DFT results

| formula | symmetry | case | functional | average volume per atom [Å3/atom] | expt. |
|---|---|---|---|---|---|
| Ag₂CrGe₈Te₁₁ | P1, no. 1 | - | r2SCAN | 26.4 | - |
| Ti2NF2 | P-3m1 | - | r2SCAN | 11.2 | - |
| Co₂CuFe₉ | P4/mmm, no. 123 | - | r2SCAN | 11.6 | - |
| Y4GaSe8 | F-43m | - | r²SCAN+rVV10 | 28.3 | - |
| Hf₃N₅Ti₃ | Cm, no. 8 | - | r2SCAN | 11.5 | - |
| LiCa7Cu8O16 | Cm | - | HSE06 | 11.7 | - |
| CdI2-type Se₂Sn | - | - | r²SCAN+rVV10 | 26.4 | volume = 25.74 Å³/atom (diffraction) |
| HgPt₄Te₃ | P6₃/mmc, no. 194 | - | r2SCAN | 24.2 | - |
| AlPt₄Zn₁₁ | P4/mmm, no. 123 | - | r2SCAN | 13.9 | - |
| N₄Sc₅Zr₅ | P3̄m1, no. 164 | - | PBEsol | 16.1 | - |
| BaCaY2F10 | Cmc21 | - | r²SCAN+rVV10 | 13.7 | - |
| CsSc₃Se₆Th₂ | P3̄m1, no. 164 | - | r2SCAN | 25.0 | - |
| BLaNi₄ | P6/mmm, no. 191 | - | r2SCAN | 12.9 | volume = 13.90 Å³/atom (diffraction) |
| K₂Se₂₂Zn₂₁ | P1, no. 1 | - | r²SCAN+rVV10 | 22.8 | - |
| Ba₄O₁₀RuSn₂ | I4/mmm, no. 139 | - | r2SCAN | 14.7 | - |
| Cs₃NbS₃Te | P1, no. 1 | no spin | r²SCAN+rVV10 | 38.1 | - |
| Ga₃Li₂Ni₂ | R3̄m, no. 166 | - | r2SCAN | 14.6 | - |
| monoclinic S₃Ta | - | - | r²SCAN+rVV10 | 18.7 | volume = 18.56 Å³/atom (diffraction) |
| KCo4Ga5 | P4/nmm | - | r²SCAN+rVV10 | 17.1 | - |
| Ba₅Cu₄Ni | Cmcm, no. 63 | - | r2SCAN | 34.7 | - |
| Pt₄W | I4/m, no. 87 | - | r2SCAN | 15.2 | - |
| LiHg2GaTe4 | I-4 | - | r²SCAN+rVV10 | 31.8 | - |
| B₂O₆SnZr | R3̄, no. 148 | - | r²SCAN+rVV10 | 12.0 | - |
| MgCu4Sn-type MgNi₄Y | - | - | r2SCAN | 13.9 | - |